Au2Cu (space group #194)
functional: PBE+D4
average volume per atom: 15.6 Å³/atom

LuIn2AlO6 (space group #146)
functional: GGA-PBEsol
average volume per atom: 11.7 Å³/atom

CsCl-type YCu
functional: GGA-PBE
average volume per atom: 21.0 Å³/atom

SnTiO4 (space group #65)
functional: SevenNet-l3i5+D3(BJ) (machine-learned potential)
average volume per atom: 11.5 Å³/atom

Si2GeSn (space group P3m1), +1.5% biaxial strain in the (0001) plane
functional: PET-OMAD-S (machine-learned potential)
average volume per atom: 24.5 Å³/atom

In2SeS (space group #160)
functional: PBEsol+D3(BJ)
average volume per atom: 26.0 Å³/atom

ThRh2 (space group #194), under 6 GPa
functional: r²SCAN
average volume per atom: 18.3 Å³/atom
experiment: ThRh2 (P63/mmc) at ambient pressure: volume = 18.09 Å³/atom (diffraction)

In2PAs (space group #156)
functional: GFN1-xTB (tight binding)
average volume per atom: 27.2 Å³/atom

Zr2CN (space group #227)
functional: GGA-PBEsol
average volume per atom: 12.3 Å³/atom

ScCoF5 (space group #63)
functional: PBE+U
average volume per atom: 14.6 Å³/atom

GeSSe (space group #156)
functional: PBE+D3(BJ)
average volume per atom: 20.8 Å³/atom

Zn3STe2 (space group #139)
functional: LDA
average volume per atom: 20.6 Å³/atom

K4ZnP2 (space group #166), -0.5% (0001) biaxial strain
functional: CHGNet 0.3.0 (machine-learned potential)
average volume per atom: 33.6 Å³/atom
experiment: unstrained K4ZnP2 (R-3m): volume = 34.53 Å³/atom (diffraction)

ScGaO3 (space group #155)
functional: GGA-PBEsol
average volume per atom: 10.6 Å³/atom

SrMgHfTiO6 (space group #216), under 2 GPa
functional: GGA-PBEsol
average volume per atom: 12.2 Å³/atom

B2 RuAl (space group Pm-3m)
functional: GGA-PBE
average volume per atom: 13.5 Å³/atom
experiment: volume = 13.39 Å³/atom (diffraction)

Rb2KCrF6 (space group #225)
functional: GGA-PBEsol
average volume per atom: 17.0 Å³/atom
experiment: volume = 17.14 Å³/atom (diffraction)

Cd4HgSe5 (space group #186)
functional: MACE-MPA-0+D3(BJ) (machine-learned potential)
average volume per atom: 29.1 Å³/atom

Zr4V4W3Re (space group #12), -2% axial strain in the [100] direction
functional: AM05
average volume per atom: 16.9 Å³/atom

Li2TaNbO6 (space group R-3)
functional: GGA-PBEsol
average volume per atom: 10.5 Å³/atom

ZrRuSi (space group #189), +3% (11-20) biaxial strain
functional: revTPSS
average volume per atom: 16.3 Å³/atom
experiment: unstrained ZrRuSi (P-62m): volume = 15.78 Å³/atom (diffraction)

MnFeCo3Ni3 (space group #166)
functional: GGA-PBEsol
average volume per atom: 10.6 Å³/atom

Te2MoO9 (space group #65), under 9 GPa
functional: MACE-MPA-0 (machine-learned potential)
average volume per atom: 14.3 Å³/atom

In5GaP5Sb (space group #156)
functional: GGA-PBE
average volume per atom: 27.3 Å³/atom